First-principles data

| formula | symmetry | system | theory | remark | calculated direct band gap [eV] | experimental value |
|---|---|---|---|---|---|---|
| tin disulfide | Fd3̄m, No. 227 | - | r²SCAN+rVV10 | - | 1.547 | SnS2 (P-3m1): smallest direct gap = 2.88 eV (optical measurement) |
| Cs₂ClI | R3̄m, No. 166 | - | GW (G₀W₀@PBEsol) | - | 6.360 | - |
| Mo2Te3S | - | sheet | HSE06@PBE | - | 1.530 | - |
| ZrSiC₂ | P6₃mc, No. 186 | - | PBE0 | - | 2.291 | - |
| 3R-molybdenum disulfide | - | (0001) in-plane biaxial strain of -1% | HSE06@PBE | - | 2.427 | - |
| SnSi₃ | P3m1, No. 156 | ε_[11̄00] = +1.2%, uniaxial | HSE06 | doubtful | 0.561 | - |
| SnSSe | - | sheet | HSE03 | - | 1.723 | - |
| RbMg₂AsSe | I4̄m2, No. 119 | at the lattice parameters of RbCd₂AsSe | r²SCAN0 | - | 2.308 | - |
| MgI2 | R-3m | -1.5% biaxial strain in the (0001) plane | PBE+D3(BJ) | - | 3.692 | - |
| Sr₂HfZrO₆ | C2/m, No. 12 | - | optB88-vdW | - | 3.967 | - |
| In₃GaSe₄ | P3m1, No. 156 | uniaxially strained by +1.5% along [11̄00], zero transverse strain | HSE06@PBE | - | 0.825 | - |
| HfSSe | - | 2D sheet | HSE06 | - | 2.383 | - |